Calculated properties

AlB2-type vanadium diboride by revPBE => density of states within about 0.2 eV of the Fermi level 0.412 states/eV per atom, mean Fermi velocity 4.829 10⁵ m/s
Cd<sub>4</sub>S<sub>3</sub>Se (Cm), -3% (001) biaxial strain by PET-OMAD-S (machine-learned potential) => volume 25 Å³/atom
Ca<sub>2</sub>Al<sub>3</sub>As<sub>3</sub> (P4mm) by SevenNet-0 (machine-learned potential) => volume 21 Å³/atom
SnGeO<sub>2</sub> (P4/nmm), (001) plane strained biaxially by +3%, remaining dimensions unchanged by rev-vdW-DF2 => energy relative to the unstrained cell 15.61 meV/atom, mean in-plane stress, positive in tension 5.124 GPa
Mo<sub>2</sub>SSe<sub>3</sub> (P3m1) by PBE+D3(BJ) => lattice constant a 3.242 Å, lattice constant c 25.09 Å, density 6.702 g/cm³, mean distance to the nearest neighbour 2.485 Å, shortest distance from Se to its first shell of neighbours 2.518 Å, longest distance from Se to its first shell of neighbours 2.528 Å
SnGeS<sub>4</sub>, ultrathin sheet by PBEsol => lattice constant a 3.517 Å, lattice constant b 6.111 Å, mean distance to the nearest neighbour 2.446 Å, height between the outermost atoms 2.902 Å
YAl<sub>2</sub> (yttrium dialuminide) (Fd-3m) by r2SCAN => bulk modulus 86 GPa; vs observed: bulk modulus 80 GPa
SnAl<sub>2</sub>GeO<sub>6</sub> (R3), -1.2% (0001) biaxial strain by PBEsol => mean electron mass 0.69 m_e
K2TaNbO6 (R3m), -4.5% biaxial strain in the (11-20) plane by PBE0@PBE => calculated band gap 4.7 eV; vs observed: unstrained KTa0.5Nb0.5O3 (alloy): band gap 3.6 eV
NaVO<sub>2</sub> (C2/m), +2.4% (100) biaxial strain by r2SCAN+rVV10 => volume 10 Å³/atom
Cs<sub>2</sub>Cu<sub>2</sub>Br<sub>5</sub>I (Fmm2) by PBE => lowest optical phonon at the zone centre (negative if imaginary) 20.61 cm⁻¹
VWN2Se2 (P4/mmm), -1.5% biaxial strain in the (001) plane by PBE+D3(BJ) => lattice constant a 3.969 Å, lattice constant c 5.229 Å, density 8.481 g/cm³, mean distance to the nearest neighbour 2.195 Å, shortest distance from Se to its first shell of neighbours 2.615 Å, longest distance from Se to its first shell of neighbours 2.807 Å
SnGe2Si2 (R3m) by r2SCAN => energy of formation 0.1 eV/atom
cubic strontium titanium trioxide (Pm-3m), under +0.75% shear between [110] and [001] by PBEsol (remark: without LO-TO splitting) => top optical phonon 536 cm-1; vs observed: unstrained SrTiO3 (cubic perovskite, Pm-3m): highest zone-centre phonon 546 cm⁻¹ (earlier experimental reports)
NbMoSe<sub>3</sub>Te (P3m1) by rev-vdW-DF2 => calculated band gap 0.0 eV
Pt (Fm-3m) by r2SCAN => bulk modulus 274 GPa; vs observed: bulk modulus 278.3 GPa (fcc)
NbHfP (Pnma) by PBEsol (remark: doubtful: it includes the strain energy of another functional's geometry) => energy of formation -0.9 eV/atom
In2BP3 (P3m1) by MACE-MPA-0 (machine-learned potential) => shear modulus (Hill average) 20.16 GPa, Young's modulus (Hill average) 55.28 GPa, elastic constant C11 88.38 GPa, elastic constant C12 60.43 GPa, elastic constant C13 50.78 GPa, elastic constant C33 156.8 GPa
In<sub>2</sub>S<sub>3</sub> (diindium trisulfide) (R-3m), -0.75% (0001) biaxial strain by r2SCAN+rVV10 (remark: without LO-TO splitting) => top optical phonon 302 cm-1; vs observed: unstrained In2S3 (tetragonal defect spinel, I41/amd): highest zone-centre phonon 367 cm⁻¹ (Raman scattering)
ThCo<sub>3</sub> (R-3m), +0.5% (0001) biaxial strain by PET-OMat-S (machine-learned potential) => energy relative to the unstrained cell 0.551 meV/atom, mean in-plane stress, positive in tension 1.182 GPa
MoSi3C4 (P3m1), +6.75% shear strain between [11-20] and [1-100] by TPSS => density of states within about 0.2 eV of the Fermi level 0.295 states/eV per atom
Sn5Ge3 (Cm), +3% uniaxial strain along [010], other dimensions held by PBEsol => density of states within about 0.2 eV of the Fermi level 0.097 states/eV per atom, energy relative to the unstrained cell 6.617 meV/atom, uniaxial stress, positive in tension 2.466 GPa
Ti<sub>2</sub>Nb<sub>2</sub>CoRu<sub>3</sub> (Fmmm), -0.75% (100) biaxial strain by PBEsol (remark: doubtful) => density of states within about 0.2 eV of the Fermi level 1.127 states/eV per atom, energy relative to the unstrained cell 1.297 meV/atom, mean in-plane stress, positive in tension -1.660 GPa
BaFe<sub>2</sub>ZrO<sub>6</sub> (P4/mmm) by LAK => net moment 0.9 μB/atom